Calculated properties

LaMoSbO6 (No. 113) | HSE | calculated VBM–CBM gap: 4.1 eV
beta-lead(II) oxide (No. 57) | an optimally tuned hybrid with spin-orbit coupling | calculated VBM–CBM gap: 3.0 eV [measured: band gap 2.8 eV (massicot (β), approximate value)]
Cd3W4Se8Br6 (No. 149) | HSE | calculated VBM–CBM gap: 1.9 eV
SrMgZn4P4 (No. 12) | evGW0 | calculated VBM–CBM gap: 1.3 eV
LaI3 (lanthanum iodide) (No. 176) | r2SCAN+rVV10 | calculated VBM–CBM gap: 2.6 eV [measured: LaI3 (Cmcm): band gap 3.3 eV]
K2HfS2F2 (No. 15) | HSE | calculated VBM–CBM gap: 3.8 eV
YPd2Be5 (No. 187) | GGA-PBEsol | calculated VBM–CBM gap: 0.0 eV
Ti3Co3BeB2 (No. 189) | r²SCAN | calculated VBM–CBM gap: 0.0 eV
Na3Li2IO6 (No. 12) | HSE | calculated VBM–CBM gap: 4.2 eV
KGeH3 (Cm) | HSE | calculated VBM–CBM gap: 3.3 eV
Sb2Se2S (No. 166) | r²SCAN | calculated VBM–CBM gap: 0.3 eV [measured: Sb2Se2S (alloy, Pnma): band gap 1.25 eV (nanostructure, optical absorption)]
RbTaF6 (rubidium hexafluorotantalate) (No. 148) | DD-r2SCANH with spin-orbit coupling | calculated VBM–CBM gap: 12.2 eV